First-principles data

According to DFT (LDA), BiSbSeTe2 (space group C2/m) has an enthalpy of formation of -0.25 eV/atom.
At the DFT-PBEsol level, TaHfSr2O6 (space group I4/m) shows a computed band gap of 0.00 eV.
At the revTPSS level, rock-salt GeSe (space group Fm-3m) shows a V/N of 21.0 Å3/atom. Experimentally, GeSe (Pnma) has a volume of 22.57 Å³/atom (diffraction).
At the DFT-PBE level, low cristobalite (silica) (+2% [110] uniaxial strain) shows a lattice parameter along the a axis of 5.122 angstrom, a lattice constant c of 7.087 angstrom, a density of 2.147 g/cm³, a nearest-neighbor distance averaged over all atoms of 1.635 angstrom, a smallest first-neighbour distance of silicon of 1.635 angstrom and a largest Si–ligand distance in the first coordination shell of 1.636 angstrom. In experiments on unstrained SiO2 (P41212), a = 4.978, c = 6.948 Å (single crystal, single-crystal X-ray diffraction). In experiments on unstrained SiO2 (cristobalite, P41212), the density is 2.26 g/cm³ (X-ray density, phase in fly ash sintered at 1200 C, X-ray diffraction).
According to DFT (LDA), In4Sb3P (space group P-43m) has a V/N of 31.6 Å3/atom.
According to DFT-PBE, a nanosheet of SnVSe4 (under an in-plane biaxial strain of +0.75%) has an electron work function of 5.56 eV.
According to DFT-HSE06, Sc2Ge2Te5 (space group P-3m1) has a computed band gap of 1.02 eV.
According to PET-OMAD-S (machine-learned potential), GaSr6P5 (space group P6_3/mcm) has a lowest Γ-point phonon frequency excluding acoustic modes (imaginary reported as negative) of 50.34 cm^-1.